First-principles data

formula  symmetry  system  functional  remark  result  experiment
Ga3AlNP3  Pmm2  -  evGW@r2SCAN  -  calculated bandgap energy 1.80 eV  -
vanadium diselenide  R-3m, no. 166  -  rVV10  -  magnetization M 0.25 Bohr magnetons per atom  -
Mg₈SeSTe₆  Pm, no. 6  -  HISS  -  calculated minimum direct band gap 3.699 eV  -
indium bismuth oxide InBiO₄  C2/c, no. 15  -  PBEsol  -  average DOS within approximately ±0.4 eV of the Fermi level 0.411 states/eV per atom; Voigt–Reuss–Hill shear modulus 49.24 GPa; VRH Young's modulus 131.0 GPa; Poisson's ratio (Hill) 0.330; longitudinal wave speed c_L in a polycrystal 4.773 km s⁻¹; shear sound speed (polycrystalline) 2.404 km s⁻¹  -
PdTeSe  P2₁/c, no. 14  under uniaxial strain of -0.8% in the [010] direction  r2SCAN+rVV10  -  average DOS within approximately ±0.4 eV of the Fermi level 0.480 states/eV per atom; strain energy per atom 0.221 meV atom⁻¹; σ (uniaxial, tension positive) -0.313 GPa  -
sodium calcium lutetium hydride NaCaLuH₆  P-6, no. 174  -0.5% (0001) biaxial strain  HSE06  -  calculated bandgap energy 4.22 eV  -
Ni₂Li intermetallic  P-3m1, no. 164  -  r2SCAN  -  average DOS within approximately ±0.4 eV of the Fermi level 0.930 states/eV per atom; spin polarization near the Fermi level -69.46 %; ω_max(Γ) of the simulation cell 570.0 cm-1; largest single-site spin moment (m_max) 0.668 μB  -
Mg2SiO4  P-3m1  +2.4% uniaxial strain along [1-100]  PBEsol  without LO-TO splitting  highest-frequency Γ mode without LO–TO splitting 954 cm-1  unstrained Mg2SiO4 (spinel, Fd-3m): highest zone-centre phonon 837 cm⁻¹ (powder, micro-Raman)